Simulation summary

HSE06 gives Ga2Se5 (space group C2/m) a theoretical Eg^dir of 2.13 eV and a theoretical energy gap including spin-orbit interaction of 1.73 eV.
r2SCAN0 predicts that Ba₂ZnO₃ (space group No. 15) has a theoretical energy band gap of 5.58 eV.
an independent-particle absorption spectrum (r2SCAN, shifted to G0W0's gap) gives beta-MgMoO₄ (gap: G0W0, wavelength: 589, thickness: 500) a theoretical energy of the absorption threshold above the fundamental gap of 0.12 eV, a n at 589 nm of 1.85 and a 589 nm birefringence of 0.028. Experimentally, it has a refractive index of 1.84 (powder, at 589 nm, greatest principal value, grain immersion in white light).
Boltzmann equation in r2SCAN+rVV10 predicts that MgPdTe (space group No. 216) has a ratio of coherence conductivity κc to total lattice thermal conductivity κL at 300 K (BTE with the r2SCAN functional) of 1.70 % and a r2SCAN+vdW average phonon linewidth-to-frequency ratio at 300 K of 1.9 %.
full matrix elements in PBEsol, on HSE06's bands gives AlTe (space group No. 194) a hole mobility calculated with full matrix elements of 190 cm2/V·s.
PBEsol+U+V predicts that K₃MnO₃ (space group No. 14) (element: Mn) has an average Hubbard interaction ⟨U⟩ by the linear-response (LR) method of 6.37 eV, an average metal–ligand intersite Hubbard V from linear response of 1.27 eV and a d character of the VBM (PBEsol+U+V) of 17 %.
r2SCAN predicts that Ti₂NbAl₅ (space group No. 139) has a mass per unit volume of 4.23 g/cm³, a formation energy with respect to competing phases of 29 meV atom⁻¹, an atomization energy per atom of 4.65 eV atom⁻¹ and a DOS at EF of 0.61 per eV per atom.
r2SCAN+rVV10 gives MgInBr3 (space group P63/mmc) a volume per atom of 29.1 A^3/atom. Measurements on MgInBr3 (Pnma) find a volume of 28.69 Å³/atom (diffraction).
r2SCAN predicts that Y₂ReTc₃ (space group No. 194) has a theoretical energy band gap of 0.00 eV.
r2SCAN predicts that gamma-TiH (space group No. 131) has a theoretical energy band gap of 0.00 eV.
r2SCAN gives SrIr₂Si₂ (space group No. 139) a mass per unit volume of 9.83 g/cm³, a formation energy with respect to competing phases of -122 meV atom⁻¹, an atomization energy per atom of 6.02 eV atom⁻¹ and a DOS at EF of 0.24 per eV per atom.
r2SCAN gives LiNi₄O₅ (space group No. 87) a site magnetic moment (max.) of 1.49 μB, a saturation magnetic polarisation Js of 0.00 T, an unsigned degree of spin polarisation at EF of 0.00 % and an energetic preference for ferromagnetism over the lowest-lying alternative ordering of -42 meV per magnetic atom.
r2SCAN+rVV10 predicts that Li₂ErCuBr₆ (space group No. 5) has a mass per unit volume of 4.72 g/cm³ and a formation energy with respect to competing phases of 35 meV atom⁻¹.
r2SCAN predicts that Zr₂TcRu (space group No. 225) has a resistivity ρ at 300 K of 4.3 μΩ·cm.
r2SCAN predicts that Ba2CaC6O6N6 (space group R-3) has a B0 of 59 GPa.
HSE06 predicts that stannite CuZn2InS4 (space group I-42m) has an a-axis lattice thermal conductivity at 300 K (BTE, HSE06) of 13.41 W/(m K), a κL along b at 300 K (BTE, HSE06) of 13.41 W/(m K), a HSE06 lattice thermal conductivity κ_lat in the c direction at 300 K from the phonon Boltzmann equation of 13.53 W/(m K), a κ-weighted median phonon MFP (HSE06, BTE, 300 K) of 265.6 nm, an isotropic average of κl at 300 K in the absence of isotopic disorder (HSE06 Boltzmann transport calculation) of 13.61 W/(m K) and a four-phonon scattering fraction for heat-carrying phonons at 300 K (BTE, HSE06) of 16.7 %.
AMSET without the carriers' screening of phonons (r2SCAN's bands fitted to HSE06's, with spin-orbit coupling) predicts that Be₂Ge₂AsP₃ (space group No. 5) has a hole mobility at 300 K (AMSET) of 623 cm2/V·s, a thermoelectric power from AMSET for 10¹⁹ holes/cm³ at 300 K of 243 μV/K, a second-best-axis μp at 300 K computed with AMSET of 575 cm2/V·s, a polar optical phonon scattering rate of holes in the pure crystal at 300 K of 6.6 per ps, a POP share of the total hole scattering rate at 300 K (pure crystal) of 86 % and an AMSET-predicted p-type electrical conductivity at a carrier density of 10¹⁹ cm⁻³ and T = 300 K of 235 S/cm.
Boltzmann equation in r2SCAN, with K's mass set to 132.9 gives K₂Sb₄O₁₁ (space group No. 12) (temperature: 300, mass of: K, mass: 132.9) a share of κ_lat due to interband phonon tunnelling at 300 K (r2SCAN, Boltzmann equation, mass substitution on one element) of 28.72 %, a four-phonon contribution to the total scattering rate of heat-carrying phonons at 300 K with one element's mass modified (BTE, r2SCAN) of 15.1 %, a κ-weighted median phonon MFP at 300 K with mass substitution on one element (Boltzmann transport, r2SCAN meta-GGA) of 2.7 nm, a BTE-calculated LTC along the a axis at 300 K using r2SCAN with one element assigned a different mass of 0.85 W/(m K), a phonon thermal conductivity along the b axis at T = 300 K from r²SCAN Boltzmann transport calculations with the mass of one atomic species modified of 1.34 W/(m K) and a r²SCAN Boltzmann transport lattice thermal conductivity κ_lat along c at 300 K with an artificial mass for one element of 1.26 W/(m K).
r2SCAN predicts that HfMoO₄ (space group No. 12) has a volume per atom of 11.4 A^3/atom.
r2SCAN+rVV10, from the Fermi surface predicts that Sc₃Ni₂ (space group No. 127) has an average Drude plasma frequency of 2.61 eV.
r2SCAN, harmonic predicts that Ba2SmSbO6 (space group Fm-3m) has a highest Γ-point phonon frequency without LO-TO splitting (r2SCAN) of 764 1/cm, a most negative vibrational frequency with the r2SCAN meta-GGA (0 if all frequencies are real) of -75 1/cm, a frequency of the lowest-lying optic mode at the Brillouin-zone centre (r²SCAN, imaginary taken as negative) of -75 1/cm, a r²SCAN maximum phonon frequency ω_max of 764 1/cm, a lowest cell-doubling phonon frequency (r2SCAN, negative if imaginary) of 15 1/cm and a r²SCAN-calculated wavenumber of the octahedral tilting phonon (negative when imaginary) of -75.4 1/cm.
the Bethe-Salpeter equation for an X-ray absorption spectrum (on r2SCAN's bands) predicts that KGaPH (space group No. 156) has a BSE-calculated cross-section σ at the first peak of the phosphorus K-edge NEXAFS spectrum of 0.32 Mb.
DD-r2SCANH with spin-orbit coupling gives Mg₂Ga₂S₅ (space group No. 164) a theoretical energy band gap of 2.99 eV.
r2SCAN gives a (111) slab of AlAsO₃ (space group No. 62) a surface energy per unit area of 0.30 J/m^2.
r2SCAN, from the optical spectrum predicts that TiMoTc₂ (space group No. 225) has a free-carrier plasma energy of 4.18 eV.
r2SCAN+U gives Ni₃₇O₄₀ (space group No. 139) a site magnetic moment (max.) of 1.66 μB, a saturation magnetic polarisation Js of 0.00 T and an energetic preference for ferromagnetism over the lowest-lying alternative ordering of -104 meV per magnetic atom.
r2SCAN+rVV10 predicts that a (112) slab of Na₂HgPb (space group No. 63) has a surface energy per unit area of 0.48 J/m^2.
the Wannier-Mott model (on r2SCAN's masses and permittivity) gives CuMgInTe₃ (space group No. 20) a Wannier-Mott exciton binding energy of 0.016 eV and a Wannier-Mott exciton radius of 54.0 Å.
HSE06 gives BaCaSi (space group No. 62) a volume per atom of 33.1 A^3/atom.
r2SCAN predicts that BaCaGa₄O₈ (space group No. 162) has a net spin moment of 0.00 μB per atom.
r2SCAN predicts that Nb₂As₃ (space group No. 12) has a mass per unit volume of 7.02 g/cm³, a formation energy with respect to competing phases of 168 meV atom⁻¹, an atomization energy per atom of 4.81 eV atom⁻¹ and a DOS at EF of 0.45 per eV per atom.
isotropic Eliashberg theory in r2SCAN gives Sc3AsSe2 (space group P-3m1) a superconducting transition temperature from isotropic Eliashberg theory of 1.1 K.